{"compound": "SrRuAlO6", "space_group": "P312", "method": "r2SCAN meta-GGA", "lattice constant a [Å]": 5.021, "lattice constant c [Å]": 5.351}
{"compound": "CuAl2-type AgIn2", "system": "In-site Lu, 1 in 16", "method": "r2SCAN meta-GGA", "lattice constant a [Å]": 6.861, "lattice constant c [Å]": 5.699, "mean distance from the doped site to its 15 nearest neighbours [Å]": 3.368, "change in volume per atom [%]": -0.570}
{"compound": "LuWO4Cl", "space_group": "P-1", "experimental value": "a = 5.929, c = 6.844 Å (single crystal, single-crystal X-ray diffraction, on the paper's own axes)", "method": "DFT (PBEsol)", "lattice constant a [Å]": 6.030, "lattice constant b [Å]": 6.699, "lattice constant c [Å]": 6.731}
{"compound": "BaSc2Se4O12", "space_group": "P-1", "method": "HSE06 hybrid DFT", "lattice constant a [Å]": 5.359, "lattice constant b [Å]": 7.238, "lattice constant c [Å]": 7.971}
{"compound": "ordered YSe0.75S0.25", "space_group": "Pm-3m", "method": "r2SCAN meta-GGA", "lattice constant a [Å]": 5.705}
{"compound": "Zn2SnSiN4", "space_group": "Pmn21", "method": "r2SCAN meta-GGA", "lattice constant a [Å]": 6.348, "lattice constant b [Å]": 5.623, "lattice constant c [Å]": 5.256}
{"compound": "NbRuRhAl", "space_group": "P4mm", "method": "r2SCAN meta-GGA", "lattice constant a [Å]": 3.007, "lattice constant c [Å]": 6.433, "density [g/cm³]": 9.246, "mean distance to the nearest neighbour [Å]": 2.613, "shortest distance between two atoms [Å]": 2.586}
{"compound": "Mo5Ag2", "space_group": "I4/mmm", "system": "Cu substituting for Ag, 1 in 10", "method": "r2SCAN meta-GGA", "lattice constant a [Å]": 3.157, "lattice constant c [Å]": 22.56, "mean distance from the doped site to its 14 nearest neighbours [Å]": 2.936, "change in volume per atom [%]": -1.026}
{"compound": "Sc-Au-Ga compound ScAuGa", "space_group": "P31m", "method": "r2SCAN meta-GGA", "lattice constant a [Å]": 7.291, "lattice constant c [Å]": 3.557}
{"compound": "CaGa4", "space_group": "I4/mmm", "experimental value": "a = 4.365, c = 10.65 Å (BaAl4 type)", "method": "r2SCAN meta-GGA", "lattice constant a [Å]": 4.323, "lattice constant c [Å]": 10.62, "density [g/cm³]": 5.335, "mean distance to the nearest neighbour [Å]": 2.675, "shortest distance between two atoms [Å]": 2.449}
{"compound": "Ti-Co-Ag compound Ti8Co3Ag", "space_group": "P4/mmm", "system": "Ag-site Cu, 1 in 4", "method": "DFT (PBEsol)", "lattice constant a [Å]": 2.943, "lattice constant c [Å]": 19.92, "mean distance from the doped site to its 12 nearest neighbours [Å]": 2.849, "change in volume per atom [%]": -0.704}
{"compound": "ScZr4N4 (scandium zirconium nitride)", "space_group": "I4/m", "system": "Sc-site In, 1 in 4", "method": "r2SCAN meta-GGA", "lattice constant a [Å]": 7.299, "lattice constant c [Å]": 4.574, "mean distance from the doped site to its 4 nearest neighbours [Å]": 2.528, "change in volume per atom [%]": 0.977}
{"compound": "Cd3Zn4Se7 (cadmium zinc selenide)", "space_group": "R3", "method": "HSE06 hybrid DFT", "lattice constant a [Å]": 11.01, "lattice constant c [Å]": 10.21}
{"compound": "α-quartz germanium dioxide", "system": "Ge-site W, 1 in 9", "method": "HSE06 hybrid DFT", "lattice constant a [Å]": 5.054, "lattice constant c [Å]": 5.804, "mean distance from the doped site to its 4 nearest neighbours [Å]": 1.905, "change in volume per atom [%]": 3.175}
{"compound": "Sc-Zr-Rh compound Sc5ZrRh6", "space_group": "C2/m", "system": "Rh-site Pd (next to 6 Sc and 2 Zr), 1 in 18", "method": "r2SCAN meta-GGA", "lattice constant a [Å]": 4.589, "lattice constant b [Å]": 13.75, "lattice constant c [Å]": 6.413, "mean distance from the doped site to its 8 nearest neighbours [Å]": 2.826, "change in volume per atom [%]": 0.407}
{"compound": "Pb4GeSe5", "space_group": "I4", "method": "r2SCAN meta-GGA", "lattice constant a [Å]": 9.614, "lattice constant c [Å]": 6.156, "density [g/cm³]": 7.567, "mean distance to the nearest neighbour [Å]": 2.875, "shortest distance between two atoms [Å]": 2.534}
{"compound": "ordered Mg0.75Hg0.25Se", "space_group": "Pmn21", "system": "Hg-site Au, 1 in 4", "method": "HSE06 hybrid DFT", "lattice constant a [Å]": 8.369, "lattice constant b [Å]": 7.411, "lattice constant c [Å]": 6.947, "mean distance from the doped site to its 4 nearest neighbours [Å]": 2.611, "change in volume per atom [%]": -0.642}
{"compound": "MoSi2-type Au2Al", "system": "Al-site Zn, 1 in 16", "method": "r2SCAN meta-GGA", "lattice constant a [Å]": 3.324, "lattice constant c [Å]": 8.895, "mean distance from the doped site to its 14 nearest neighbours [Å]": 2.950, "change in volume per atom [%]": 0.019}
{"compound": "Mn-Co-Pd-Ni compound MnCoPdNi", "space_group": "P42/mmc", "system": "Co-site Al, 1 in 8", "method": "r2SCAN meta-GGA", "lattice constant a [Å]": 3.762, "lattice constant c [Å]": 7.242, "mean distance from the doped site to its 12 nearest neighbours [Å]": 2.649, "change in volume per atom [%]": 0.133}
{"compound": "Th2N2S", "space_group": "P-3m1", "experimental value": "a = 4.008, c = 6.92 Å (Ce2O2S type, X-ray diffraction), density 9.04 g/cm³ (Ce2O2S type, X-ray density, X-ray diffraction)", "method": "HSE06 hybrid DFT", "lattice constant a [Å]": 4.002, "lattice constant c [Å]": 6.922, "density [g/cm³]": 9.065, "mean distance to the nearest neighbour [Å]": 2.501, "shortest distance between two atoms [Å]": 2.362}
{"compound": "UPdSn", "space_group": "P63/mmc", "experimental value": "a = 4.608, c = 7.31 Å (CaIn2 type, X-ray diffraction)", "method": "DFT (PBEsol)", "lattice constant a [Å]": 4.914, "lattice constant c [Å]": 5.670, "density [g/cm³]": 12.97, "mean distance to the nearest neighbour [Å]": 2.835, "shortest distance between two atoms [Å]": 2.835}
{"compound": "K5AgO2Cl2", "space_group": "Cmmm", "method": "r2SCAN meta-GGA", "lattice constant a [Å]": 9.062, "lattice constant b [Å]": 10.62, "lattice constant c [Å]": 5.254}
{"compound": "SrBi2ZrO6 (strontium bismuth zirconium oxide)", "space_group": "R3", "method": "HSE06 hybrid DFT", "lattice constant a [Å]": 6.046, "lattice constant c [Å]": 15.39}
{"compound": "YZrSb", "space_group": "I4/mmm", "system": "Ga substituting for Sb, 1 in 10", "method": "r2SCAN meta-GGA", "lattice constant a [Å]": 4.269, "lattice constant c [Å]": 16.61, "mean distance from the doped site to its 9 nearest neighbours [Å]": 3.013, "change in volume per atom [%]": -0.595}
{"compound": "Zr2TiC2 (zirconium titanium carbide)", "space_group": "C2/m", "method": "r2SCAN meta-GGA", "lattice constant a [Å]": 10.41, "lattice constant b [Å]": 4.702, "lattice constant c [Å]": 6.445, "density [g/cm³]": 5.804, "mean distance to the nearest neighbour [Å]": 2.169, "β of the conventional cell [°]": 112.7}
{"compound": "Hf10PtSb5 (hafnium platinum antimonide)", "space_group": "C2", "method": "r2SCAN meta-GGA", "lattice constant a [Å]": 12.32, "lattice constant b [Å]": 10.99, "lattice constant c [Å]": 5.578}
{"compound": "Ga6Al2AsSb7", "space_group": "Cm", "system": "Sb-site Sn (site 2 of 7), 7.14% Sn", "method": "r2SCAN meta-GGA", "lattice constant a [Å]": 29.34, "lattice constant b [Å]": 4.271, "lattice constant c [Å]": 7.427, "mean distance from the doped site to its 4 nearest neighbours [Å]": 2.620, "change in volume per atom [%]": -0.057}
{"compound": "beta-InSe", "space_group": "P63/mmc", "system": "Lu substituting for In, 1 in 16", "method": "rev-vdW-DF2", "lattice constant a [Å]": 4.080, "lattice constant c [Å]": 16.78, "mean distance from the doped site to its 4 nearest neighbours [Å]": 2.766, "change in volume per atom [%]": 0.143}
{"compound": "orthorhombic TlO4Cl", "space_group": "Pnma", "experimental value": "a = 9.304, b = 5.845, c = 7.51 Å (diffraction, on the paper's own axes), density 4.89 g/cm³ (orthorhombic)", "method": "HSE06 hybrid DFT", "lattice constant a [Å]": 9.502, "lattice constant b [Å]": 5.934, "lattice constant c [Å]": 7.683, "density [g/cm³]": 4.659, "mean distance to the nearest neighbour [Å]": 1.707, "shortest distance between two atoms [Å]": 1.429}
{"compound": "Fe-Pt compound Fe5Pt3", "space_group": "Cmmm", "method": "r2SCAN meta-GGA", "lattice constant a [Å]": 7.379, "lattice constant b [Å]": 7.626, "lattice constant c [Å]": 3.858}
{"compound": "Bi3InSe6", "space_group": "P21/m", "system": "Cd substituting for Bi (site 1 of 3), 16.7% Cd", "method": "r2SCAN meta-GGA", "lattice constant a [Å]": 12.77, "lattice constant b [Å]": 4.111, "lattice constant c [Å]": 12.21, "mean distance from the doped site to its 6 nearest neighbours [Å]": 2.843, "change in volume per atom [%]": -2.279}
{"compound": "Cu2FeSiSe4", "space_group": "Fmm2", "method": "DFT (PBEsol)", "lattice constant a [Å]": 7.743, "lattice constant b [Å]": 7.747, "lattice constant c [Å]": 10.86}